crystal  symmetry  case  functional  remark  result  lab value
Sr2Mn2ZnAs3  #107  -  SevenNet-0 (machine-learned potential)  not the ground state; without LO-TO splitting  highest-frequency Γ mode without LO–TO splitting 261 1/cm  -
ScPb2SbO6  #123  -  SCAN  doubtful: it includes the strain energy of another functional's geometry  heat of formation -2.1 eV/atom  -
InGaO3  Cm  +1% uniaxial strain along [010]  GGA-PBEsol  -  volume 12 Å3/atom  unstrained InGaO3 (P63/mmc): volume 11.42 Å³/atom (diffraction)
Co2Pd2Ni  #160  -  PET-OMat-S (machine-learned potential)  -  compression modulus 184 GPa  -
SiWO4  #65  constrained to the SiGeO4 lattice  SevenNet-0 (machine-learned potential)  without LO-TO splitting  highest-frequency Γ mode without LO–TO splitting 1238 1/cm  -
Sc2GaAlO6  P-6m2  -1% biaxial strain in the (0001) plane  HSE  -  calculated E_gap 5.3 eV  -
SbIn2Bi3  #187  +3% (10-10) biaxial strain  r²SCAN  doubtful: the k-mesh, or the interpolation on it, may be too coarse  density of states within about 0.2 eV of the Fermi energy 0.569 states/eV per atom  -
WHf2SiO8  #6  at 3 GPa  r²SCAN  -  longest center-to-vertex distance in the W coordination polyhedron 2.077 angstrom; dilatation ΔV/V -1.139 %  -
NbHf3O8  P2/m  -  PET-OMat-S (machine-learned potential)  -  lowest Γ-point phonon frequency excluding acoustic modes (imaginary reported as negative) 71.22 1/cm  -
NaSn  #123  -  PET-MAD-S 1.6 (machine-learned potential)  -  volume 26 Å3/atom  NaSn (I41/acd): volume 29.85 Å³/atom (295 K, diffraction)
1T-HfSe2  P-3m1  -  PBE+D3(BJ)  -  arithmetic mean of the Voigt and Reuss shear moduli 26.83 GPa; E_VRH 64.53 GPa; elastic stiffness constant C11 119.1 GPa; elastic stiffness constant C12 22.87 GPa; elastic stiffness constant C13 8.59 GPa  -
ZrSnS4  -  sheet, -0.5% biaxial strain in its plane  GGA-PBE  doubtful: the gap is so narrow that the bands may be inverted  conduction-band effective mass 0.37 m_e  -